MS1 predicts that rhombohedral Sc3Co4Hg (No. 166) has a calculated band gap E$_g$ of 0.00 eV. PBEsol+DMFT predicts that MoO$_2$ (molybdenum dioxide) (Pa-3) has a maximum long-time d-shell magnetic moment in the paramagnetic phase of 1.521 μB, a largest instantaneous d-shell magnetic moment of 2.102 μB and a ratio of the quasiparticle effective mass to the band mass of 3.938. DFT (r2SCAN) predicts that Cu$_4$Zn$_5$ (I4/mmm) (+1% isotropic strain within the (001) plane) has a perpendicular strain ε$_⊥$ along the (001) normal of -1.583 %. mTASK predicts that CoNi$_2$PtSi$_4$ (I4mm) has a D(E) averaged from about 0.2 eV below to about 0.2 eV above E$_F$ of 0.251 states/eV per atom. DFT-PBEsol predicts that α-cristobalite SiO2 (P41212) has a minimum optical phonon frequency ω$_{min}$ at the Γ point (imaginary modes negative) of 45.43 cm^-1, a one-third of the trace of the high-frequency dielectric tensor of 2.253, a zero-frequency electronic refractive index (directional average) of 1.501 and a Δn (n$_e$ − n$_o$) of -0.004. In the lab, it shows an electronic permittivity of 2.21 (in the basal plane), a refractive index of 1.487 (low-cristobalite, at 589 nm, 298 K, synthetic, mean index, white light, immersion) and a size of the birefringence of 0.003 (α-cristobalite, at 589 nm, approximate value). HSE06+D3(BJ) predicts that C4H4N8O2 (P21/c) (at 6 GPa) has a calculated band gap E$_g$ of 3.20 eV. vdW-DF-cx gives Br$_2$Cl$_2$CuTl$_2$ (I4/mmm) (+2% biaxial strain in (110), no Poisson relaxation) a D(E) averaged from about 0.2 eV below to about 0.2 eV above E$_F$ of 0.515 states/eV per atom. hybrid DFT (HSE06) predicts that orthorhombic SnTi$_3$ has a calculated band gap E$_g$ of 0.00 eV. PET-OMAD-S (machine-learned potential) predicts that Al$_2$Ga$_5$P$_4$Sb$_3$ (R3m) has a heat of formation of -0.21 eV atom⁻¹. DFT-PBEsol predicts that Cu$_2$P$_2$O$_7$ (copper pyrophosphate) (P2$_1$/c) has an atomic volume of 10.9 Å³/atom. When Cu2P2O7 (C2/m) is measured, the volume is 10.91 Å³/atom (diffraction). r2SCAN+rVV10 gives Ag$_2$CoGaSc$_4$ (R-3m) a heat of formation of -0.36 eV atom⁻¹. HSE06+D3(BJ) predicts that SSe$_7$Sn$_2$Ta$_2$ (P3m1) (+0.8% isotropic strain within the (0001) plane) has a D(E) averaged from about 0.4 eV below to about 0.4 eV above E$_F$ of 0.270 states/eV per atom. HSE06+D3 predicts that alpha-krypton difluoride (under 2 GPa pressure) has a volumetric strain of -13.39 %. DFT (r2SCAN) predicts that Br$_6$K$_2$Ta (Fm-3m) has a mass density of 4.268 g/cm3, a mean NN distance of 2.814 Å, a length of lattice vector a of 10.47 Å and a mean first-shell distance at the Br site of 2.560 Å. r2SCAN+D3(BJ)-ATM+SOC gives NbS$_6$Se$_4$Sn$_4$ (P3m1) a D(E) averaged from about 0.4 eV below to about 0.4 eV above E$_F$ of 0.171 states/eV per atom. DFT (LDA) predicts that CdCuO$_4$Zn$_2$ (P2/m) has a D(E) averaged from about 0.2 eV below to about 0.2 eV above E$_F$ of 0.448 states/eV per atom. DFT (r2SCAN) predicts that PbTi2ZrO6 (Fm-3m) (at 8 GPa) has a near-E$_F$ spin polarization of 53.64 %. DFT (LDA) gives BiSeI (bismuth selenoiodide) (P2$_1$/m) (+0.5% isotropic strain within the (100) plane) an electron effective mass m* of 0.22 m₀. DFT (r2SCAN) predicts that a 2D slab of BiTeCl (bismuth tellurochloride) has an average in-plane Young's modulus Y$_{2D}$ of 30.61 N/m. r2SCAN+D3(BJ) predicts that Ge$_2$S$_2$SeTe (Pmc2$_1$) has a mass density of 5.025 g/cm3, a mean NN distance of 2.490 Å, a length of lattice vector a of 3.493 Å, a unit cell dimension b of 6.234 Å, a c-axis length of 12.62 Å and an average Ge-site bond length (6 nearest neighbors) of 2.545 Å. GFN1-xTB (tight binding) gives CGe$_{12}$Sn$_3$ (P3m1) a minimum optical phonon frequency ω$_{min}$ at the Γ point (imaginary modes negative) of -92.65 cm^-1. DFT (r2SCAN) gives CNb2 (P-3m1) (on the lattice of CV2) a calculated band gap E$_g$ of 0.00 eV. In experiments on unstrained NbC0.5 (alloy, orthorhombic), the band gap is 0 eV (a metal, no gap). DFT (r2SCAN) gives SrMoAsO2 (P4/mmm) a calculated band gap E$_g$ of 0.00 eV. DFT (r2SCAN) gives Al$_5$GaN$_2$P$_4$ (Cm) an electron effective mass m* of 0.22 m₀.